Simulation summary

Calculations on tin incorporated on the magnesium sublattice (SnMg) in MgTi in P4/nmm, no. 129 (1 out of 18) with r²SCAN yield a mean density of states in a window of roughly ±0.4 eV centred on E_F of 0.660 states/eV per atom. With r²SCAN+SOC, we obtain for a neutral scandium-on-tungsten antisite (ScW) in Sc₄WRu₅ in P4/mmm, no. 123 (calculated in a cell of 40 atoms) a mean density of states in a window of roughly ±0.4 eV centred on E_F of 0.575 states/eV per atom. With GGA-PBEsol, we obtain for Co₂Pt₅Ni₃ in C2/m, no. 12 a cell parameter a of 8.149 Å, a b-axis lattice constant of 3.783 Å, a lattice constant c of 8.376 Å, a ρ of 16.34 g/cm³, an average distance from each atom to its closest neighbor of 2.605 Å and a lattice parameter β (conventional cell) of 92.22 deg. Calculations on the (100) surface of Tl2MnSnTe4 in I-42m (12.6 Å film) with optB88-vdW (remark: not the ground state; doubtful: it includes the strain energy of another functional's geometry) yield a specific surface energy of 0.31 J/m2. With GGA-PBEsol, we obtain for Sb substituting for Sc in ScTaN2 in P63/mmc (1 in 8) a mean density of states in a window of roughly ±0.4 eV centred on E_F of 0.056 states/eV per atom. Calculations on ordered GaTe₀.₅Se₀.₂₅S₀.₂₅ in Pm, no. 6 with PET-MAD-S 1.6+D3(BJ) (machine-learned potential) yield a V/N of 26.6 Å³/atom. With rMS-RPBEl, we obtain for the NbAu₂Ag (110) surface in P4/mmm, no. 123 (film thickness 8.1 Å) a work function Φ of 4.33 eV. Calculations on tungsten incorporated on the titanium sublattice (WTi) in ZrTi₂Mo in P4/mmm, no. 123 (1 out of 16) with r²SCAN+D3(BJ) yield a mean density of states in a window of roughly ±0.4 eV centred on E_F of 1.272 states/eV per atom. With r²SCAN+D3(BJ)-ATM+SOC, we obtain for Ge substituting for Si (9-fold site) in Zr5Si3 in Fmmm (1 in 12) a substitutional energy of 0.19 eV. Calculations on neutral lithium in an interstitial position (Liᵢ) in Ga₄N₃P in Pmn2₁, no. 31 (32-site supercell, all Δμ = 0 relative to the elemental phases) with GGA-PBEsol yield a ΔE_f of 1.27 eV. Calculations on carbon incorporated on the nitrogen sublattice (CN) in Zr₆N in C2/m, no. 12 (1 out of 4) with optPBE-vdW yield a mean density of states in a window of roughly ±0.4 eV centred on E_F of 0.974 states/eV per atom. Calculations on Sn substituting for Li in Li2O in Fm-3m (1 in 16) with r²SCAN yield a total magnetic moment per cell of 1 μB and a maximum local spin moment of 0.145 μB. Calculations on a neutral Te vacancy in ZnCr2Te4 in Fd-3m (28-atom cell) with HSE yield a mean density of states in a window of roughly ±0.4 eV centred on E_F of 0.129 states/eV per atom, a DOS spin polarization near E_F of 98.19 %, a total magnetic moment per cell of 26 μB and a maximum local spin moment of 3.717 μB. Calculations on the CeSbTe (001) surface in P4/nmm, no. 129 (film thickness 9.0 Å) with PBEsol+SOC yield a net magnetic moment μ of 0.17 Bohr magnetons per atom. Experimentally, BaS3 (P-421m) has a band gap of 2.51 eV (nanostructure, diffuse reflectance). With PBEsol+D3(BJ), we obtain for barium trisulfide (BaS₃) in P2₁2₁2, no. 18 a calculated largest gap near E_F of 1.068 eV and a calculated ε(lowest unoccupied) − ε(highest occupied) of 1.068 eV. Calculations on selenium incorporated on the sulfur sublattice (SeS) in γ-anhydrous calcium sulfate in P6₄22, no. 181 (1 out of 6) with HSE yield a calculated largest gap near E_F of 6.717 eV and a calculated ε(lowest unoccupied) − ε(highest occupied) of 6.717 eV. With HSEsol, we obtain for a (110) film of NbRuRhAl (about 8 Å thick, with Ga for the outermost Al) a work function Φ of 4.46 eV. With GGA-PBEsol, we obtain for the MgCoO₃ (101̄1) surface in R3̄, no. 148 (film thickness 8.1 Å) a net magnetic moment μ of 0.39 Bohr magnetons per atom. Calculations on stannite Cu₂ZnGeTe₄ with vdW-DF-cx yield a calculated largest gap near E_F of 0.334 eV and a calculated ε(lowest unoccupied) − ε(highest occupied) of 0.000 eV. As measured, Sc2S3 (Fddd) has a band gap of 2.8 eV. With DD-RSH-CAM, we obtain for discandium trisulfide (Sc₂S₃) in C2/c, no. 15 a calculated largest gap near E_F of 2.275 eV and a calculated ε(lowest unoccupied) − ε(highest occupied) of 2.275 eV. With vdW-DF3-opt2, we obtain for Nb₈Ni₃Pt in I4mm, no. 107 a V/N of 15.8 Å³/atom. Calculations on the BaMgPdAl (112̄0) surface in R3m, no. 160 (film thickness 6.7 Å) with HSE yield a work function Φ of 2.92 eV. With r²SCAN+SOC, we obtain for an atomically thin sheet of TaMoSe₄ an electron affinity of 5.28 eV. With HSE, we obtain for the ordered HfSb₀.₂₅As₀.₅P₀.₂₅ (112̄0) surface in P6̄m2, no. 187 (film thickness 7.5 Å) a work function Φ of 4.08 eV. Calculations on beryllium incorporated on the copper sublattice (BeCu) in L12 AuCu₃ (1 out of 24) with r²SCAN (remark: doubtful) yield a mean density of states in a window of roughly ±0.4 eV centred on E_F of 0.291 states/eV per atom. With HSE, we obtain for Ti₄WIn₃ in P4/mmm, no. 123 a mean density of states in a window of roughly ±0.4 eV centred on E_F of 0.520 states/eV per atom. With GGA-PBEsol, we obtain for vanadium incorporated on the titanium sublattice (next to 3 C) in Ti₄Ga₂CN in P3̄m1, no. 164 (1 out of 16) a substitutional energy of 0.43 eV. With DFT-LDA, we obtain for PtRh₂S₄ in I4₁/amd, no. 141 a mean density of states in a window of roughly ±0.4 eV centred on E_F of 0.518 states/eV per atom. With HSE, we obtain for the PtAu₄Ag (110) surface in Cmc2₁, no. 36 (film thickness 8.4 Å) a calculated energy gap of 0.00 eV. With mBEEF, we obtain for magnesium incorporated on the silver sublattice (MgAg) in AgCu₈ in I4/mmm, no. 139 (1 out of 5) a mean density of states in a window of roughly ±0.4 eV centred on E_F of 0.280 states/eV per atom. With DFT-LDA, we obtain for Ga substituting for Si in Heusler MnCo2Si in Fm-3m (1 in 8) a mean density of states in a window of roughly ±0.4 eV centred on E_F of 0.496 states/eV per atom, a DOS spin polarization near E_F of 35.62 % and a maximum local spin moment of 2.818 μB. Calculations on a neutral lead-site vacancy (VPb) (3-fold site) in PbZnS₂ in P3m1, no. 156 (32-site supercell, all Δμ = 0 relative to the elemental phases) with DFT-LDA (remark: doubtful: it includes the strain energy of another functional's geometry) yield a ΔE_f of 3.29 eV.